## yttrium molybdenum oxide Y₂Mo₂O₇ (space group I4₁/a)
r2SCAN+U results
shear modulus G: 93 GPa
tensile modulus: 242 GPa

## manganese(II) sulfate (space group Cmcm)
r2SCAN+U results
shear modulus G: 37 GPa
tensile modulus: 94 GPa

## Fe-Cu-Be-Al compound Fe₂CuBe₂Al (space group P4/mmm)
r2SCAN meta-GGA results
shear modulus G: 81 GPa
tensile modulus: 204 GPa

## L12-ordered NiPd₃
r2SCAN meta-GGA results
shear modulus G: 67 GPa
tensile modulus: 180 GPa

## FeCoAs (space group F-43m)
r2SCAN meta-GGA results
shear modulus G: 63 GPa
tensile modulus: 169 GPa

## YAgTeS (space group P3m1)
r2SCAN+rVV10 results
shear modulus G: 12.6 GPa
tensile modulus: 35.4 GPa

## Fe2O(O2)2 (space group I422)
r2SCAN+U results
shear modulus G: 24 GPa
tensile modulus: 67 GPa

## Fe2SiO4 (space group I-42d)
r2SCAN+U results
shear modulus G: 25 GPa
tensile modulus: 69 GPa
expt.: Fe2SiO4 (Pnma): Young's modulus 141 GPa (296 K, from the bulk modulus and Poisson's ratio measured by Chung); Fe2SiO4 (olivine, Pnma): shear modulus 50.9 GPa (single crystal, 298 K, Hill average of single-crystal constants, resonance)

## Cs2Mg2Be3F12 (space group P213)
r2SCAN meta-GGA results
shear modulus G: 35 GPa
tensile modulus: 86 GPa

## Y-Mg-Co-Ir compound Y₄Mg₄Co₇Ir (space group Cmm2)
DFT (PBEsol) results
shear modulus G: 40 GPa
tensile modulus: 104 GPa

## NiO₄Te (space group I4₁md)
r2SCAN+U results
shear modulus G: 77 GPa
tensile modulus: 201 GPa

## palladium sulfide Pd₁₃S₂ (space group P1̄)
r2SCAN meta-GGA results
shear modulus G: 23 GPa
tensile modulus: 65 GPa

## Y4Zr4O5N4I6 (space group P-4m2)
r2SCAN+rVV10 results
shear modulus G: 26 GPa
tensile modulus: 65 GPa

## zircon (ZrSiO₄)
r2SCAN meta-GGA results
shear modulus G: 106 GPa
tensile modulus: 276 GPa
expt.: shear modulus 108.92 GPa (zircon, single crystal, 298 K, Hill average from single-crystal elastic constants, ultrasonic pulse), Young's modulus 172 GPa (zircon, approximate)

## potassium ferrite (space group Pbca)
r2SCAN meta-GGA results
shear modulus G: 26 GPa
tensile modulus: 68 GPa

## La-Co-Ni-Ir compound LaCoNiIr₃ (space group P6̄m2)
r2SCAN meta-GGA results
shear modulus G: 81 GPa
tensile modulus: 215 GPa

## strontium yttrium fluoride SrY₂F₈ (space group C2/m)
r2SCAN+rVV10 results
shear modulus G: 29 GPa
tensile modulus: 78 GPa

## bismuth chromium oxide BiCr₂O₅ (space group P2₁/c)
r2SCAN meta-GGA results
shear modulus G: 69 GPa
tensile modulus: 179 GPa

## zirconium tantalum ruthenium boride Zr₃TaRu₄B₈ (space group Pm)
r2SCAN meta-GGA results
shear modulus G: 129.8 GPa
tensile modulus: 333 GPa

## V-Pd-Au compound V₂Pd₃Au (space group Cm)
r2SCAN meta-GGA results
shear modulus G: 71 GPa
tensile modulus: 187 GPa

## titanium manganese silicide TiMnSi (space group Pnma)
r2SCAN meta-GGA results
shear modulus G: 99 GPa
tensile modulus: 238 GPa

## silver iron fluoride AgFe₄F₁₄ (space group C2/c)
r2SCAN+U results
shear modulus G: 29 GPa
tensile modulus: 61 GPa

## Cr3MnAl2 (space group P4mm)
DFT (PBEsol) results
shear modulus G: 123 GPa
tensile modulus: 308 GPa

## calcium iron iridium silicide CaFeIrSi₂ (space group I4̄m2)
r2SCAN meta-GGA results
shear modulus G: 69 GPa
tensile modulus: 175 GPa

## BeO₆Sc₂Si (space group P2₁/c)
r2SCAN meta-GGA results
shear modulus G: 111 GPa
tensile modulus: 287 GPa

## Cr₂GeHfSe₆ (space group Fdd2)
r2SCAN meta-GGA results
shear modulus G: 32 GPa
tensile modulus: 78 GPa

## manganese titanium oxide MnTi₂₅O₅₂ (space group I4̄)
r2SCAN+U results
shear modulus G: 64 GPa
tensile modulus: 173 GPa

## Ba3Mn2As2Te2 (space group Pnma)
r2SCAN+rVV10 results
shear modulus G: 21 GPa
tensile modulus: 53 GPa

## B₉N₉Sb₆Si₂Te₆Y₂ (space group P3)
r2SCAN+D4 results
shear modulus G: 26 GPa
tensile modulus: 65 GPa

## T2-MgAl2C2 (space group P-3m1)
r2SCAN meta-GGA results
shear modulus G: 101 GPa
tensile modulus: 245 GPa

## magnesium iridium oxide MgIrO₄ (space group Pnc2)
r2SCAN meta-GGA results
shear modulus G: 89 GPa
tensile modulus: 226 GPa

## vanadium cobalt boride VCoB₄ (space group R3m)
r2SCAN meta-GGA results
shear modulus G: 204 GPa
tensile modulus: 491 GPa